Compound, Space group, System, Method, Result, experimental value
face-centered cubic Pt, -, -, PBE, lattice constant a 3.970 Å; density 20.71 g/cm³; mean distance to the nearest neighbour 2.807 Å; mean distance from Pt to its 12 nearest neighbours 2.807 Å, "a = 3.924 Å (fcc), density 21.5 g/cm³ (cubic, 298 K)"
BC8 Si, -, -, r2SCAN, lattice constant a 6.644 Å; density 2.544 g/cm³; mean distance to the nearest neighbour 2.315 Å; shortest distance between two atoms other than H 2.315 Å, "a = 6.636 Å (diffraction), density 2.559 g/cm³ (Si-III (gamma), cubic, metastable, after pressure release)"
TeO3, "Pnma, No. 62", -, PBE, lattice constant a 5.276 Å; lattice constant b 7.375 Å; lattice constant c 5.111 Å; density 5.866 g/cm³; mean distance to the nearest neighbour 1.945 Å; mean distance from Te to its 6 nearest neighbours 1.949 Å, TeO3 (α): density 5.07 g/cm³
rock-salt CdS, "Fm-3m, No. 225", "Au_Cd, 1 in 16", r2SCAN, lattice constant a 5.469 Å; mean distance from the doped site to its 6 nearest neighbours 2.681 Å; change in volume per atom 0.277 %, -